{"formula": "γ-copper(I) iodide", "xc": "B3LYP", "bulk modulus [GPa]": 31, "expt.": "bulk modulus 35.5 GPa"}
{"formula": "1T-TiSe2", "sg": "P-3m1", "xc": "PBE0, Reuss's bound, as under hydrostatic pressure", "bulk modulus [GPa]": 4}
{"formula": "orthorhombic NaOsO3", "sg": "No. 62", "xc": "r²SCAN+rVV10", "bulk modulus [GPa]": 171, "expt.": "bulk modulus 152 GPa (orthorhombic perovskite, synchrotron XRD compression to 41 GPa)"}
{"formula": "monoclinic boron carbide (B4C)", "sg": "No. 8", "xc": "MS2", "bulk modulus [GPa]": 252, "expt.": "B4C (R-3m): bulk modulus 253.7 GPa (298 K)"}
{"formula": "zircon-type lutetium phosphate", "xc": "MS2, Reuss's bound, as under hydrostatic pressure", "bulk modulus [GPa]": 159, "expt.": "bulk modulus 184 GPa (powder, high-pressure X-ray diffraction)"}
{"formula": "olivine cobalt orthosilicate", "xc": "r²SCAN+rVV10", "bulk modulus [GPa]": 157, "expt.": "bulk modulus 147.1 GPa (298 K, isothermal)"}
{"formula": "L12 Cu3Au", "sg": "Pm-3m", "xc": "optB86b-vdW", "bulk modulus [GPa]": 153, "expt.": "bulk modulus 152 GPa"}
{"formula": "monoclinic NaCrSi2O6", "sg": "No. 15", "xc": "rVV10", "bulk modulus [GPa]": 121, "expt.": "bulk modulus 127.5 GPa (single crystal, single-crystal X-ray P-V data to 9.28 GPa)"}
{"formula": "A15 trivanadium silicide", "xc": "vdW-DF2", "bulk modulus [GPa]": 176, "expt.": "bulk modulus 171 GPa (300 K)"}
{"formula": "cubic yttrium oxide", "xc": "r²SCAN+D4", "bulk modulus [GPa]": 151, "expt.": "bulk modulus 147 GPa (C-type cubic bixbyite, powder, high-pressure XRD)"}
{"formula": "Bi12TiO20", "sg": "I23", "xc": "GGA-PBE", "bulk modulus [GPa]": 49}
{"formula": "hematite (ferric oxide)", "xc": "HSE", "bulk modulus [GPa]": 220, "expt.": "bulk modulus 206.6 GPa (hematite, 298 K, adiabatic)"}
{"formula": "rock salt magnesium sulfide", "sg": "No. 225", "xc": "rev-vdW-DF2", "bulk modulus [GPa]": 76, "expt.": "bulk modulus 78.9 GPa (powder, high-pressure equation of state)"}
{"formula": "RbCaF3", "sg": "Pm-3m", "xc": "LAK", "bulk modulus [GPa]": 60, "expt.": "bulk modulus 50.33 GPa (cubic perovskite, 298 K, adiabatic, from single-crystal elastic constants, ultrasonic pulse)"}
{"formula": "B2 YMg", "xc": "PBE0", "bulk modulus [GPa]": 45, "expt.": "bulk modulus 42 GPa (Voigt average from measured stiffnesses)"}
{"formula": "PbFeO(BO3)", "sg": "Pnma", "xc": "PBE+U, Reuss's bound, as under hydrostatic pressure", "bulk modulus [GPa]": 39}
{"formula": "strontianite (strontium carbonate)", "sg": "No. 62", "xc": "r²SCAN0", "bulk modulus [GPa]": 67, "expt.": "bulk modulus 59 GPa (strontianite (aragonite type), single crystal, 298 K, adiabatic, from single-crystal stiffnesses, Brillouin spectroscopy)"}
{"formula": "GdFeO3", "sg": "Pnma", "xc": "r²SCAN, under hydrostatic pressure", "bulk modulus [GPa]": 173, "expt.": "bulk modulus 182 GPa (GdFeO3-type perovskite, isothermal, from high-pressure compression)"}
{"formula": "tetragonal CeRhIn5", "sg": "No. 123", "xc": "BLYP", "bulk modulus [GPa]": 52, "expt.": "bulk modulus 78.4 GPa (tetragonal HoCoGa5 type, powder, 295 K, high-pressure x-ray diffraction)"}
{"formula": "orthorhombic dicalcium cuprate (Ca2CuO3)", "sg": "No. 71", "xc": "PBEsol, Reuss's bound at 300 K, on the crystal relaxed again in that", "bulk modulus [GPa]": 110}
{"formula": "hexagonal calcium fluoride phosphate (Ca5(PO4)3F)", "sg": "No. 176", "xc": "PET-MAD, Reuss's bound at 300 K, on a structure that the potential relaxed and DFT didn't", "bulk modulus [GPa]": 87, "expt.": "bulk modulus 94 GPa (apatite, powder, natural mineral, isotropic compact, extrapolated from high pressure to full density, ultrasonic wave propagation)"}
{"formula": "pyrite-type NiS2", "sg": "Pa-3", "xc": "LAK", "bulk modulus [GPa]": 79, "expt.": "bulk modulus 109 GPa (vaesite, isothermal, linear P-V fit to 4 GPa, static compression)"}
{"formula": "monoclinic Mg7Si4O14(OH)2", "sg": "No. 5", "xc": "r²SCAN+rVV10", "bulk modulus [GPa]": 151, "expt.": "Mg1.75SiH0.5O4 (alloy, wadsleyite, Imma): bulk modulus 153 GPa (single crystal, hydrous; K0' fixed at 4, single-crystal X-ray diffraction)"}
{"formula": "orthorhombic bismuth zinc oxyborate (Bi2ZnB2O7)", "sg": "No. 32", "xc": "revTPSS", "bulk modulus [GPa]": 99}